Computed values

BiSbSe3 (R3m) | PBE+D3 | bulk elastic modulus 31 GPa
Li4C2N3F3 (P-62m) | r2SCAN+D4 (remark: doubtful) | electronic DOS in a window of about ±0.4 eV centered on the Fermi energy 0.366 states/eV per atom
In2GaAlP2As2 (Cm) | PBE | mean atomic volume 25.0 Å³ per atom
BiSbSeTe2 (R3m), +3.6% biaxial strain in the (0001) plane | PET-OMat-S+D3(BJ) (machine-learned potential) | mean atomic volume 31.4 Å³ per atom
alpha-tin selenide (Pnma) | rev-vdW-DF2 | density 6.027 g/cm³ | average nearest-neighbor distance 2.779 Å | lattice parameter a 11.66 Å | b 4.202 Å | unit-cell edge length c 4.447 Å | average of the 3 shortest interatomic distances from the Sn site 2.814 Å; vs observed: density 6.179 g/cm³, a = 11.518, b = 4.162, c = 4.444 Å (orthorhombic Pnma layered, 295 K, Pnma setting, X-ray diffraction, on the paper's own axes)
CaCdO2 (P4/mmm), +3.6% biaxial strain in the (001) plane | HSE06@PBE | calculated minimum direct band gap 2.427 eV; vs observed: unstrained Cd0.5Ca0.5O (alloy, Fm-3m): optical gap 2.83 eV
CsCl-type RuSi (Pm-3m), -4.5% uniaxial strain along [001] | PET-MAD-S 1.6 (machine-learned potential) | lowest zone-centre optic mode frequency (negative when imaginary) 266.1 1/cm
GaAl7P8 (Pm) | PET-MAD-S 1.6 (machine-learned potential) | G_H 48.24 GPa | modulus of elasticity (Hill average) 120.8 GPa | VRH Poisson's ratio 0.253 | hardness (Vickers, empirical estimate) 7.284 GPa | polycrystalline longitudinal elastic wave velocity v_l 7.551 km s⁻¹ | aggregate shear-wave velocity V_S 4.344 km s⁻¹